DFT results

According to r2SCAN+rVV10, B3 C1 N2 Rb2 Sr1 in C2 has a bulk modulus B of 40 GPa.

According to r2SCAN+U, Fe1 Mg4 O5 in I4/m has a bulk modulus B of 168 GPa. In experiments on Mg0.8Fe0.2O (alloy, cubic B1 (rocksalt), high-spin, Fm-3m), the bulk modulus is 158 GPa (300 K, synchrotron powder XRD in diamond-anvil cell).

According to DFT (r2SCAN), CaCuAl in Imma has a bulk modulus B of 67 GPa.

According to DFT (r2SCAN), Ag7 Al7 Te32 Tl2 Zn16 in Cm has a bulk modulus B of 45 GPa.

At the r2SCAN+rVV10 level, As2 Ca3 Mg2 Te2 in R-3m shows a bulk modulus B of 49 GPa.

At the DFT (r2SCAN) level, Cu1 In1 O4 Zn2 in P-3m1 shows a bulk modulus B of 146 GPa.

According to DFT (r2SCAN), Cs1 Pt4 Si4 in I4/m has a bulk modulus B of 105 GPa.

According to DFT (r2SCAN), Ge1 Ru1 Ti1 in Pnma has a bulk modulus B of 179 GPa.

According to r2SCAN+rVV10, K1 N2 V1 in C2/c has a bulk modulus B of 47 GPa.

According to r2SCAN+rVV10, Ag1 Ba1 F1 Te1 in P4/nmm has a bulk modulus B of 49 GPa.

According to DFT (r2SCAN), Ba3 F1 N2 O2 P1 in C2/c has a bulk modulus B of 74 GPa.

According to r2SCAN+rVV10, ZnAu3O4 in R-3m has a bulk modulus B of 73 GPa.

According to r2SCAN+rVV10, Al1 Na1 S1 Se2 Si1 Te1 in P1 has a bulk modulus B of 20 GPa.

At the DFT (r2SCAN) level, stishovite (silicon dioxide) in P42/mnm shows a bulk modulus B of 311 GPa. Experimentally, SiO2 (P42/mnm) has a bulk modulus of 298 GPa (stishovite, isothermal, Birch-Murnaghan fit with K' = 0.7, static compression X-ray diffraction).

According to DFT (r2SCAN), Cs2 N3 O6 Ti6 in P21/c has a bulk modulus B of 129 GPa.

At the r2SCAN+rVV10 level, cesium magnesium iodide in P63/mmc shows a bulk modulus B of 15 GPa.

According to r2SCAN+rVV10, As3 Cs2 Sb3 Te1 in P-1 has a bulk modulus B of 11 GPa.

At the r2SCAN+rVV10 level, Cu1 Ge1 In1 S4 in I-4 shows a bulk modulus B of 50 GPa.

According to DFT (r2SCAN), Be5TiN4 in Pnnm has a bulk modulus B of 229 GPa.

According to r2SCAN+rVV10, Cu1 Ga1 Ge1 P4 Si1 in I-4 has a bulk modulus B of 99 GPa.

At the DFT (r2SCAN) level, NaCo3Ge4 in R-3m shows a bulk modulus B of 73 GPa.

At the DFT (r2SCAN) level, Pd3 Te2 in Cmcm shows a bulk modulus B of 115 GPa.

At the DFT (r2SCAN) level, In1 Ni6 W1 in P-3m1 shows a bulk modulus B of 211 GPa.

According to DFT (r2SCAN), Ba1 Fe7 In1 S32 Sc15 in Cm has a bulk modulus B of 75 GPa.

According to DFT-PBEsol, Bi1 Ru4 Sc1 Ti2 in I4/mmm has a bulk modulus B of 206 GPa.

At the DFT (r2SCAN) level, Al3 Be2 Cu5 Sc1 Y1 in C2 shows a bulk modulus B of 116 GPa.

At the r2SCAN+rVV10 level, Cs2Ru8Ir4Al7Ge3Si2 in I4/mmm shows a bulk modulus B of 71 GPa.

According to DFT (r2SCAN), Hg2 O7 Ta2 in C2/c has a bulk modulus B of 163 GPa.

At the DFT (r2SCAN) level, As4 Ra1 Sc8 Se6 in P2/m shows a bulk modulus B of 64 GPa.

According to DFT (r2SCAN), Al1 Fe1 Ru2 Sc2 in Cmcm has a bulk modulus B of 146 GPa.

At the DFT (r2SCAN) level, YAu3 in I4/mmm shows a bulk modulus B of 112 GPa.

According to DFT (r2SCAN), Al2 Ir3 Li2 Ru3 Sn3 Ta5 in C2 has a bulk modulus B of 196 GPa.